Q: What does PBEsol give for B5AlSb3As3 [P3m1]?
A: The density is 5.483 g/cm³, the mean distance to the nearest neighbour is 2.172 Å, the lattice constant a is 3.545 Å, the lattice constant c is 18.68 Å and the mean distance from the B site to its 4 nearest neighbours is 2.166 Å.

Q: What does GW (G0W0 from PBE) give for MgZnO$_2$ [P3m1]?
A: The theoretical smallest direct gap is 3.584 eV.
Measurements on MgZnO2 (alloy, P63mc) find a band gap of 4.5 eV (film).

Q: What does PBEsol give for LaFeSn$_2$ [Cmcm]?
A: The formation energy is -0.41 eV/atom.

Task: estimate the MACE-MPA-0 (machine-learned potential) result for Hg2SiTe4 [I-42m].
Answer: shear modulus (Hill average) 11.47 GPa, Young's modulus (Hill average) 27.65 GPa, elastic constant C11 24.78 GPa, elastic constant C12 5.97 GPa, elastic constant C13 13.17 GPa and elastic constant C33 30.91 GPa

Task: estimate the r2SCAN+D3(BJ) result for C14H8S2 [P21/c].
Answer: density 1.542 g/cm³, mean distance to the nearest neighbour 1.214 Å, lattice constant a 11.72 Å, lattice constant b 5.845 Å, β of the conventional cell 106.4 ° and mean distance from the S site to its 2 nearest neighbours 1.735 Å
When it is measured, a = 11.801, b = 5.862, c = 7.933 Å (single crystal, 100 K, single-crystal X-ray diffraction, on the paper's own axes).

Q: What does MACE-MPA-0 (machine-learned potential) give for Si$_4$SO$_7$ [R3]?
A: The formation energy is -1.92 eV/atom.

Task: estimate the LDA result for C7H6N4Se [P-1] (remark: doubtful).
Answer: hole mass (harmonic mean over directions) 2.302 m_e

Q: What does HSE06 give for Ruddlesden-Popper Ba2ZrO4 [I4/mmm] (+1.5% shear strain between [001] and [100])?
A: The theoretical band gap is 4.63 eV.